Calculated properties

Formula & Space group & System & experimental value & Theory & Remark & Result \\
\hline
Nb3Mo13 & Amm2 & at 5 GPa & - & HISS & - & mean atomic volume 15 Å³/atom \\
SrAg2S2 & I4/mmm & - & - & RPA@r2SCAN & doubtful: it includes the strain energy of another functional's geometry & E$_{form}$ -1.0 eV atom⁻¹ \\
tetragonal Ni$_{4}$Si$_{3}$Sr$_{2}$ & I-4m2 & - & - & OFR2 & - & calculated E$_{g}$ 0.0 eV \\
SrScAlSe4 & P4/nbm & - & - & MACE-MPA-0 (machine-learned potential) & - & elastic tensor component C$_{44}$ 4.55 GPa; polycrystalline Poisson's ratio ν (Hill average) 0.341; polycrystalline longitudinal sound velocity 3.288 km/s; polycrystalline shear wave velocity 1.617 km/s; Debye temperature from elastic constants 174.8 K \\
monoclinic Cl$_{2}$CrO$_{2}$ & P2$_{1}$ & at 1.5 GPa & - & LC-ωPBE & - & calculated direct gap E$_{g}$,dir 8.851 eV \\
monoclinic MoPtS$_{6}$V & Cm & lattice fixed to that of PtVMoSe$_{6}$ & - & rev-vdW-DF2 & - & mean density of states in a window of roughly ±0.2 eV centred on E$_{F}$ 0.443 states/eV per atom \\
wurtzite AlP & - & - & AlP (F-43m): smallest direct gap = 3.62 eV (experimental value from Madelung's handbook) & GLLB-SC & - & calculated direct gap E$_{g}$,dir 3.928 eV \\
Ta2NbSbO10 & Pm & - & - & GGA-PBEsol & - & a-axis lattice constant 5.266 Å; length of lattice vector b 3.529 Å; cell length c 12.44 Å; ρ 5.293 g/cm3; mean nearest-neighbour distance 1.877 Å; β angle of the conventional unit cell 90.30 deg \\
C6H10Cl4N4Pt & P-1 & at 6 GPa & C6H10Cl4N4Pt (P-1) at ambient pressure: volume = 12.77 Å³/atom (293 K, diffraction) & MACE-MPA-0+D3(BJ) (machine-learned potential) & doubtful: it relaxed to a cell whose proportions differ from the given one's by over 8% & mean atomic volume 10 Å³/atom \\
rhombohedral Ir$_{2}$LiSc$_{4}$ & R-3m & - & - & MS2 & - & mean density of states in a window of roughly ±0.2 eV centred on E$_{F}$ 0.863 states/eV per atom \\
tetragonal AgBi$_{4}$Ni & P4/mmm & - & - & SevenNet-l3i5 (machine-learned potential) & - & mean atomic volume 28 Å³/atom \\
W2PtAl3 & R-3m & on the lattice of Ta2PtAl3 & - & r2SCAN+SOC & - & mean density of states in a window of roughly ±0.2 eV centred on E$_{F}$ 0.469 states/eV per atom \\
monoclinic Ca$_{2}$GaPt$_{2}$Sn$_{3}$ & Cm & at 1 GPa & - & r²SCAN & - & longest Ca bond length in the first coordination shell 3.833 Å; volume change -1.444 % \\
orthorhombic CF$_{4}$ & Cmc2$_{1}$ & at 1 GPa & - & HSE06+D3 & - & a-axis lattice constant 7.215 Å; length of lattice vector b 7.612 Å; cell length c 4.501 Å; ρ 2.365 g/cm3; mean nearest-neighbour distance 1.324 Å; shortest bond length from C to its first coordination sphere 1.322 Å \\
HfBi & P213 & - & - & HSE & - & calculated E$_{g}$ 0.0 eV \\
triclinic Au$_{2}$MgSeSiTe$_{3}$ & P1 & - & - & GGA-PBEsol & - & electron band mass 0.67 m_e \\
hexagonal AlC$_{2}$PbTi$_{4}$ & P-6m2 & - & - & DFT-LDA & - & mean density of states in a window of roughly ±0.2 eV centred on E$_{F}$ 0.331 states/eV per atom \\
cubic IrRhTa$_{6}$ & Pm-3 & - & - & r2SCAN+SOC & - & mean atomic volume 17 Å³/atom \\
La2FeIr4Ge3 & P-4m2 & - & - & r²SCAN & not the ground state & mean density of states in a window of roughly ±0.2 eV centred on E$_{F}$ 0.624 states/eV per atom; spin polarization near the Fermi level -28.67 %; G$_{H}$ 56.92 GPa; isotropic Young's modulus in the Voigt–Reuss–Hill (VRH) scheme 152.7 GPa; elastic tensor component C$_{11}$ 226.4 GPa; elastic tensor component C$_{12}$ 126.8 GPa \\
hexagonal Ag$_{6}$GaZn & P-6m2 & - & - & r²SCAN & - & reflectance at 589 nm 82.18 %; refractive index n (λ = 589 nm) 0.903; imaginary part of the refractive index at 589 nm 4.079; imaginary part of the refractive index at 193 nm 1.420 \\
C52H46Se4 & P-1 & - & - & HSE06+D3 & - & calculated direct gap E$_{g}$,dir 2.721 eV \\
4H-SZn & P6$_{3}$mc & [0001], [1-100] shear strain component = +5.4% & unstrained SZn (phase not stated): electron mass = 0.28 m_e (at Γ) & r²SCAN & - & electron band mass 0.20 m_e \\
monoclinic PS$_{2}$ & C2/m & lattice fixed to that of AsS$_{2}$ & - & MGGAC & - & electron band mass 0.74 m_e \\
Mg7Sn & Fm-3m & +3% biaxial strain in the (001) plane, other dimensions held & - & GGA-PBEsol & - & mean density of states in a window of roughly ±0.2 eV centred on E$_{F}$ 0.410 states/eV per atom; strain-induced change in total energy 11.18 meV atom⁻¹; average of the two in-plane principal stresses (tension taken as positive) 2.420 GPa \\